compound  space group  method  mean atomic volume [Å³/atom]  observed
C15 ZrCr2  Fd-3m  GGA-PBE  15  volume 15.65 Å³/atom (diffraction)
Ca5(PO4)3F  P63/m, hexagonal  LAK  12  volume 12.51 Å³/atom (diffraction)
calcite CaCO3  R-3c, rhombohedral  BLYP  13  volume 12.29 Å³/atom (298 K, diffraction)
Na2Mg(CO3)2  R-3  r2SCANh  10  volume 10.54 Å³/atom (diffraction)
Heusler Pd2HfGa  -  PET-OMat (a learned potential that was trained on PBE), at its own relaxed structure and not DFT's  17  -
Hf2Au  I4/mmm, tetragonal  MS2  20  volume 20.19 Å³/atom (diffraction)
HgCl2  Pnma, orthorhombic  PET-OMat (a learned potential that was trained on PBE), at its own relaxed structure and not DFT's  34  volume 27.37 Å³/atom (diffraction)
BeAl6O10  P21/c, monoclinic  PET-OMat (a learned potential that was trained on PBE), at its own relaxed structure and not DFT's  9  -